Q: What does PBE+U give for glaserite-type K3YV2O8?
A: The length of lattice vector a is 6.010 Å and the lattice parameter c is 7.689 Å.
In experiments on it, a = 5.889, c = 7.63 Å (293 K, diffraction).